Simulation summary

HSEsol run on EuZn3In in I4mm finished: volume = 21.3 Å³/atom
GGA-PBEsol run on BeHgS2 in I-42d finished: volume = 18.7 Å³/atom
r2SCAN+SOC run on silver indium telluride (AgInTe₂) in #122, -1.6% biaxial strain in the (100) plane finished: volume = 33.7 Å³/atom; vs lab value: unstrained AgInTe2 (I-42d): volume 33.02 Å³/atom (diffraction)
SevenNet-0 (machine-learned potential) run on BaMgCO₃F₂ in #176 finished: volume = 13.2 Å³/atom
DFT-LDA run on MgCuGa in #107 finished: volume = 14.9 Å³/atom
rVV10 run on Ir3P3I5Cl in P31m finished: volume = 25.7 Å³/atom
LAK run on Cs₂Sb₂SSe₃ in #1 finished: volume = 40.8 Å³/atom
GGA-PBEsol run on ordered In₀.₂₅Ga₀.₇₅Sb in #25 finished: volume = 30.0 Å³/atom
GGA-PBEsol run on zinc blende Si₀.₅Ge₀.₅, -0.5% uniaxial strain along [110] finished: volume = 21.2 Å³/atom
HSE06 hybrid DFT run on Nb₅Bi in #65 finished: volume = 18.7 Å³/atom
r2SCAN+D3(BJ) run on ordered W₀.₅Mo₀.₅S₂ in #187, +3% biaxial strain in the (0001) plane finished: volume = 18.8 Å³/atom
rev-vdW-DF2 run on SiAsS in #2, -1.2% uniaxial strain along [100] finished: volume = 22.9 Å³/atom